Calculated properties

PdTaF6 (space group Fm-3m), at p = 6 GPa / optB88-vdW (remark: doubtful: the average over energy may be far from the value at the Fermi level itself, and can even change the other way) / density of states N(E) averaged over approximately EF ± 0.2 eV 0.918 states/eV per atom
NbC (space group P-6m2) / PET-MAD-S 1.6 (machine-learned potential) / Voigt–Reuss–Hill shear modulus 80.54 GPa / polycrystalline Young's modulus (Hill) 216.1 GPa / ΔE relative to the B1 phase 340.4 meV per atom / ν_VRH 0.342 [experiment: NbC (Fm-3m): shear modulus = 198 GPa (room-temperature experiment of Brown et al. 1966), Young's modulus = 580 GPa; NbC (fcc, Fm-3m): Poisson's ratio = 0.21]
TiNiAl6 (space group C2/m), at p = 2.5 GPa / r²SCAN+rVV10 / density of states N(E) averaged over approximately EF ± 0.2 eV 0.371 states/eV per atom
MoPd4 (space group R-3m) / DFT-HSE06 / volume per atom 15 A^3/atom
Pb5GeO8 (space group P-1), under biaxial strain of -1% in the (001) plane / r²SCAN+rVV10 (remark: doubtful) / reciprocal of the direction-averaged inverse hole effective mass 1.532 m_e
CuTlTe2 (space group P-4m2) / MACE-MPA-0 (machine-learned potential) / minimum optical phonon frequency ω_min at the Γ point (imaginary modes negative) 32.51 cm^-1
Y5Ti3N8 (space group R-3m), C2/m-type order, 50% pairs of dissimilar atoms / DFT-r2SCAN / calculated energy gap 0.0 eV
VFe2 (space group Fd-3m) / MACE-MPA-0 (machine-learned potential) / Voigt–Reuss–Hill shear modulus 73.46 GPa / polycrystalline Young's modulus (Hill) 188.6 GPa / stiffness matrix element C11 228.1 GPa / stiffness matrix element C12 103.9 GPa / stiffness matrix element C44 82.18 GPa / ν_VRH 0.284
MgPb3S2SeTe (space group I4mm), uniaxially strained by +1.6% along [110] / DFT-PBEsol / optical absorption threshold at 10 per micron 1.410 eV / reflectance at 589 nm 49.69 % / refractive index n (λ = 589 nm) 4.848 / optical extinction coefficient at a wavelength of 589 nm 2.086 / refractive index n (λ = 193 nm) 1.248 / optical extinction coefficient at a wavelength of 193 nm 1.951
CO2 phase I / DFT (LDA) / relative energy E_rel (reference: P42/mnm structure) -7.89 meV per atom
SnSi4 (space group I-4m2), same cell size and shape as GeSi4 / SCAN / calculated energy gap 0.2 eV
Nb11Ta (space group Cmmm) / DFT-r2SCAN / density of states N(E) averaged over approximately EF ± 0.4 eV 1.377 states/eV per atom
Ba8Te3SeH8 (space group C2/m) / DD-r²SCANH / calculated energy gap 2.9 eV
C3Te2 (space group Cmce) / rev-vdW-DF2 / E_f 1.1 eV atom⁻¹
HfPdMn (space group I4mm) / TM / magnetic moment per atom 0.0 μB per atom
PtTaNbTe6 (space group Cm), -1.5% biaxial strain in the (001) plane / r²SCAN+rVV10 / lattice parameter a 13.52 angstrom / b-axis lattice constant 3.532 angstrom / lattice parameter c 11.26 angstrom / theoretical density 8.524 g/cm3 / nearest-neighbor distance averaged over all atoms 2.710 angstrom / minimum first-shell distance around Te 2.616 angstrom
Pd3Au3In2 (space group Pmmm), -1.5% axial strain along [001] at fixed cross-section / MACE-MPA-0 (machine-learned potential) / elastic strain energy 1.947 meV per atom / σ (uniaxial, tension positive) -2.410 GPa
C4H20B4Cl2N2O6 (space group P-1), at p = 1 GPa / HSE06+D3 / calculated minimum vertical band gap 5.411 eV
C14H10N2 (space group P2_1/c), at p = 1 GPa / r²SCAN+D3(BJ) / maximum first-shell bond length around carbon 1.434 angstrom / relative volume change -5.829 %
MgCdZnSe3 (space group P63mc), at 6 GPa / DFT-PBEsol / bulk modulus 79 GPa
Ga5AlN3As3 (space group Cm) / PET-MAD-S 1.6 (machine-learned potential) / Voigt–Reuss–Hill shear modulus 57.48 GPa / polycrystalline Young's modulus (Hill) 146.2 GPa / ν_VRH 0.272 / Vickers hardness (empirical model) 8.679 GPa / aggregate compressional wave velocity VP 5.787 km s⁻¹ / polycrystalline transverse sound velocity 3.240 km s⁻¹
C10H10Cl2HgN6O2 (space group P-1), at 0.5 GPa / r²SCAN+D3(BJ) / calculated energy gap 2.5 eV
Sc2Co2Al (space group Immm) / PET-OMat-S (machine-learned potential) / volume per atom 16 A^3/atom
HgZn4S3Se2 (space group Imm2), under biaxial strain of -2.4% in the (100) plane / DFT-HSE06 / calculated minimum vertical band gap 2.071 eV / elastic strain energy 10.16 meV per atom / average in-plane normal stress (+ tensile, − compressive) -2.953 GPa
Sc2Sn2O7 (space group C2/m) / LAK / calculated energy gap 3.6 eV
BaCoC2O6 (space group R-3m), ferromagnetic (10-10) sheets with alternating magnetization / HSE12s / maximum local spin moment 2.759 Bohr magnetons
SrMg2InGe (space group I4mm) / PET-OMAD-S (machine-learned potential) / E_f -0.4 eV atom⁻¹
Ba2CoAuN (space group P4/mmm), under biaxial strain of +0.5% in the (001) plane / DFT-r2SCAN / calculated energy gap 0.0 eV
La2NiVO6 (space group R-3), at p = 1.5 GPa / DFT-PBEsol / volume per atom 11 A^3/atom
Mn2CuGaN (space group P4/mmm) / DFT-PBEsol (remark: not the ground state) / density of states N(E) averaged over approximately EF ± 0.2 eV 0.553 states/eV per atom / spin polarization near EF -17.80 % / maximum local spin moment 1.747 Bohr magnetons
PtSiS (space group Pca2_1) / DFT-r2SCAN / reciprocal of the direction-averaged inverse hole effective mass 0.405 m_e
MgCdMn2Te4 (space group R3m) / DFT-HSE06 (remark: not the ground state) / theoretical density 4.656 g/cm3 / nearest-neighbor distance averaged over all atoms 2.789 angstrom / lattice parameter a 4.579 angstrom / lattice parameter c 44.62 angstrom / average Cd-site bond length (4 nearest neighbors) 2.830 angstrom